{"compound": "TlInSe", "space_group": "C2/m", "method": "PET-OMat-S (machine-learned potential)", "atomic volume [A^3/atom]": 31.7}
{"compound": "tetragonal Ag4Y3Mg", "space_group": "P4/mmm", "system": "point defect In_Ag, 1 in every 16 substituted", "method": "LDA", "mean density of states in a window of roughly ±0.4 eV centred on E_F [states/eV per atom]": 0.738}
{"compound": "hexagonal AlZn3Ca2 (10-10) surface", "space_group": "P6_3/mmc", "system": "4.8 Å slab", "method": "r²SCAN", "average nearest-neighbor distance [Å]": 2.791, "separation of the film's two opposite outermost atomic planes [Å]": 3.602, "minimum distance between any two atoms [Å]": 2.610}
{"compound": "orthorhombic MoSSe", "space_group": "Pnnm", "method": "r²SCAN+D3(BJ)", "formation enthalpy [eV atom⁻¹]": -0.91}
{"compound": "monoclinic CuPdHf6", "space_group": "C2/m", "system": "point defect Cd_Cu, 1 in every 4 substituted", "method": "HISS", "mean density of states in a window of roughly ±0.4 eV centred on E_F [states/eV per atom]": 0.713}
{"compound": "monoclinic Al4BN4P", "space_group": "Cm", "method": "r²SCAN", "remark": "doubtful: the cell and its end members may not have kept one structure", "ΔH_mix relative to B5N4P (Imm2) and Al5N4P (Imm2) [meV per atom]": 189.4}
{"compound": "rhombohedral Pb4Mg3S3Se4", "space_group": "R3m", "system": "neutral point defect V_Pb (site 1 of 4), 42-atom supercell, elemental reference states", "method": "HSE", "remark": "doubtful: it includes the strain energy of another functional's geometry", "formation energy E_f [eV]": 2.07}
{"compound": "trigonal Mg4Ra4SbP3H4", "space_group": "P3m1", "method": "PET-MAD-S 1.6 (machine-learned potential)", "polycrystalline shear modulus in the Voigt-Reuss-Hill approximation [GPa]": 18.22, "isotropic Young's modulus in the Voigt–Reuss–Hill (VRH) scheme [GPa]": 47.53, "single-crystal elastic constant C11 [GPa]": 75.85, "single-crystal elastic constant C12 [GPa]": 34.57, "single-crystal elastic constant C13 [GPa]": 28.20, "single-crystal elastic constant C33 [GPa]": 45.53}
{"compound": "orthorhombic In2ScN3", "space_group": "Immm", "method": "HSE", "remark": "doubtful", "formation enthalpy [eV atom⁻¹]": -0.48}
{"compound": "monoclinic Al6As5Sb", "space_group": "Pm", "system": "neutral point defect V_As (site 2 of 5), 24-atom supercell", "method": "r²SCAN", "remark": "doubtful", "net magnetic moment of the simulation cell (spin only) [μB]": 0.111, "maximum site-projected spin moment [μB]": 0.012}
{"compound": "monoclinic Nb2NiS4Se2", "space_group": "C2/m", "method": "GGA-PBEsol", "mean density of states in a window of roughly ±0.4 eV centred on E_F [states/eV per atom]": 0.198}
{"compound": "Al5As3PSb", "space_group": "Cm", "method": "r²SCAN", "density [g/cm^3]": 3.613, "average nearest-neighbor distance [Å]": 2.446, "a [Å]": 21.07, "b lattice parameter [Å]": 4.053, "c-axis length [Å]": 5.730, "lattice parameter β (conventional cell) [degrees]": 105.8}
{"compound": "orthorhombic La5Si3O", "space_group": "Fmmm", "system": "point defect Sb_Si (9-fold site), 1 in every 12 substituted", "method": "MS0", "remark": "doubtful: it includes the strain energy of another functional's geometry", "energy of substitution [eV]": -1.01}
{"compound": "orthorhombic Hg3STe2 (100) surface", "space_group": "Cmc2_1", "system": "13.4 Å slab", "method": "HSE03", "remark": "doubtful: it includes the strain energy of another functional's geometry", "γ_surf [J m-2]": 0.08}
{"compound": "tetragonal AlCu2LaMg", "space_group": "I-4m2", "method": "r²SCAN+rVV10", "mean density of states in a window of roughly ±0.4 eV centred on E_F [states/eV per atom]": 0.714}
{"compound": "Sr2SnO4", "space_group": "Cmce", "system": "Ca substituting for Sr, 1 in 8", "experimental value": "undoped Sr2SnO4 (Cmce): optical gap 4.6 eV (roughly, at an unstated temperature, by optical absorption)", "method": "HSE", "calculated largest energy gap near the Fermi level [eV]": 4.622, "calculated HOMO-LUMO energy gap ΔE_HL [eV]": 4.622}
{"compound": "Ir2Ti2Y", "system": "film, in (100) orientation,, ~8 Å thick, indexed on the ordered crystal's axes, outermost Ir replaced by Pt", "method": "GGA-PBEsol", "electron work function [eV]": 3.88}
{"compound": "hexagonal In3AuCa3Ge2 (10-10) surface", "space_group": "P-62m", "system": "12.7 Å slab", "method": "r²SCAN", "γ_surf [J m-2]": 0.84}
{"compound": "orthorhombic SnCs2Br3ClI2", "space_group": "Fmm2", "method": "HSE", "ΔH_mix relative to Cs2SnBr4I2 (I4/mmm) and Cs2SnCl4I2 (I4/mmm) [meV per atom]": 1.101}
{"compound": "HfMoZrSnSe8", "space_group": "P-1", "method": "r²SCAN+rVV10", "mean density of states in a window of roughly ±0.4 eV centred on E_F [states/eV per atom]": 0.415, "ΔH_mix relative to HfMoSn2Se8 (C2/m) and HfMoZr2Se8 (C2/m) [meV per atom]": 20.01}
{"compound": "tetragonal GaAgNaBO4", "space_group": "I-4", "method": "MACE-MPA-0 (machine-learned potential)", "formation enthalpy [eV atom⁻¹]": -1.80}
{"compound": "orthorhombic Ta3HfSi2 (110) surface", "space_group": "Fmm2", "system": "8.8 Å slab", "method": "PET-OMAD-S (machine-learned potential)", "γ_surf [J m-2]": 2.54}
{"compound": "Hf2Cu3Ga", "space_group": "Fmmm", "system": "neutral Ga vacancy, 36-atom cell, from the pure elements", "method": "PET-OMat-S (machine-learned potential)", "formation energy E_f [eV]": 1.92}
{"compound": "monoclinic TiZr2Se3Te3", "space_group": "Cm", "system": "point defect Bi_Se (next to 3 Zr), 1 in every 9 substituted", "method": "LDA", "mean density of states in a window of roughly ±0.4 eV centred on E_F [states/eV per atom]": 0.386}